VPtB [Cmcm], (100) surface, 9.3 Å film by SevenNet-0 (machine-learned potential) -> surface energy 2.46 J/m²
Ga2AlN2P [P63mc], Si substituting for P, 1 in 6 by DFT (r2SCAN) -> substitution energy 1.57 eV
NiWO4 [P21/c], (001) surface, 10.0 Å film by TASK -> electron affinity 4.61 eV
Sr2Rh, (111) film, about 8 Å thick by DFT (PBEsol) -> density of states within about 0.2 eV of the Fermi level 1.037 states/eV per atom
Au2AgZn4 [R-3m], (0001) surface, 13.8 Å film by DFT (PBEsol) -> surface energy 0.95 J/m²
MnFe3Ni [No. 107], (1 1 0) surface, 7.9 Å thick by hybrid DFT (HSE06) (remark: doubtful) -> work function 4.66 eV
CaNbO3 [No. 62], (1 0 0) surface, 11.3 Å thick by DFT (PBEsol) -> density of states within about 0.2 eV of the Fermi level 0.409 states/eV per atom
Ba4Ta2O9 [P63/m], Re substituting for Ta, 1 in 4 by DFT (PBEsol) -> substitution energy 5.56 eV
BaMnAs2O8 [No. 12] by PET-OMat-S (machine-learned potential) (remark: not the ground state; without LO-TO splitting) -> highest zone-center phonon frequency 862 cm⁻¹
Co2ZrSi2 [No. 139], Ir_Co, dopant: Ir, 25% by MS0 -> density of states within about 0.4 eV of the Fermi level 0.408 states/eV per atom
AuSnBi [No. 216], neutral Bi_Sn, 24-atom supercell, elemental reference states by hybrid DFT (HSE06) (remark: doubtful: it includes the strain energy of another functional's geometry) -> formation energy -0.01 eV
MnFeAl2 [I-4m2] by DFT (r2SCAN) -> density of states within about 0.2 eV of the Fermi level 0.519 states/eV per atom, mean Fermi velocity 4.289 10⁵ m/s, spin polarisation near the Fermi level -58.99 %, largest spin moment on one atom 3.017 μB
Ag12Zn3Ga [No. 123], neutral Zn_Ag (site 3 of 5), supercell size: 32 atoms by hybrid DFT (HSE06) -> density of states within about 0.4 eV of the Fermi level 0.259 states/eV per atom
CaMnF6 [No. 12], (1 0 0) surface, 3.9 Å thick by hybrid DFT (HSE06) -> mean distance to the nearest neighbour 1.852 Å, distance between the film's outermost nuclei 3.446 Å, shortest distance between two atoms 1.755 Å
β-MoB [Cmcm] by LDA (VWN) -> density of states within about 0.4 eV of the Fermi level 0.443 states/eV per atom
Y8GaAl2 [No. 2], neutral Ga_i, supercell size: 33 atoms by DFT (r2SCAN) -> density of states within about 0.4 eV of the Fermi level 0.900 states/eV per atom
Rb2LiCrBr6 [No. 164], Ba_Rb, substitution level 1/6 by DFT (r2SCAN) -> lattice constant a 7.370 Å, lattice constant c 6.384 Å, mean distance from the doped site to its 9 nearest neighbours 3.499 Å, change in volume per atom -1.077 %
Fe3Co2Ni3B4 [No. 8] by DFT (PBEsol) -> density of states within about 0.4 eV of the Fermi level 0.825 states/eV per atom, spin polarisation near the Fermi level -30.59 %, largest spin moment on one atom 1.903 μB, energy of mixing from Co5Ni3B4 and Fe5Ni3B4 in the Amm2 structure 1.402 meV/atom
Ti4TaRu3Al2 [No. 99] by DFT (PBEsol) -> density of states within about 0.4 eV of the Fermi level 0.881 states/eV per atom
Ca5GaGe2 [I4/mcm], In substituting for Ga, 1 in 4 by DFT (LDA) (remark: doubtful: the average over energy may be far from the value at the Fermi level itself, and can even change the other way) -> density of states within about 0.4 eV of the Fermi level 0.638 states/eV per atom
Be2H4BNO3F2 [No. 146], Sn_B, substitution level 1/4 by HSE06+D3 -> lattice constant a 4.520 Å, lattice constant c 19.23 Å, mean distance from the doped site to its 3 nearest neighbours 1.966 Å, change in volume per atom 4.255 %
B3 BeSe, Ir_Be, substitution level 1/27 by DFT (PBEsol) (remark: doubtful) -> net spin moment of the cell 0.185 μB, largest spin moment on one atom 0.079 μB
Be2Y2SiO7 [No. 113], (1 0 0) surface, 7.3 Å thick by DFT (PBEsol) -> calculated smallest direct gap 4.212 eV
HfTi3C2N2 [P4mm], (110) surface, 4.4 Å film by HISS (remark: doubtful) -> work function 2.79 eV
orthorhombic CaGeO3 perovskite, Pt_Ca, substitution level 1/8 by MACE-MPA-0 (machine-learned potential) -> substitution energy 8.49 eV
WMoNi2 [P4/mmm], Ta substituting for W, 1 in 8 by DFT (r2SCAN) -> lattice constant a 3.733 Å, lattice constant c 3.744 Å, mean distance from the doped site to its 12 nearest neighbours 2.667 Å, change in volume per atom 0.410 %
Ca5Ir3O12 [No. 189], Li_Ca (6-fold site), substitution level 1/10 by DFT (PBEsol) -> substitution energy 3.70 eV
Pd5SnSe [No. 123], neutral Sn_Pd (11-fold site), 28-atom supercell, elemental reference states by SG4 (remark: doubtful: it includes the strain energy of another functional's geometry) -> formation energy 0.45 eV
Mn2SeSO8 [No. 38] by DFT (r2SCAN) -> density 3.843 g/cm³, mean distance to the nearest neighbour 1.650 Å, lattice constant a 6.784 Å, lattice constant b 5.443 Å, lattice constant c 8.167 Å, mean distance from S to its 4 nearest neighbours 1.480 Å
ordered In0.5Ga0.5P [No. 156] by DFT (PBEsol) -> calculated band gap 0.60 eV [observed: In0.5Ga0.5P (alloy, F-43m): band gap = 1.9 eV (295 K)]
CsHf2Br9 [No. 13], Se_Br (site 2 of 5), substitution level 1/36 by SOGGA -> net spin moment of the cell 1.003 μB, largest spin moment on one atom 0.479 μB
NbVMo2Se6Te2 [No. 44] by r2SCAN+D3(BJ) -> volume 22.4 Å³ per atom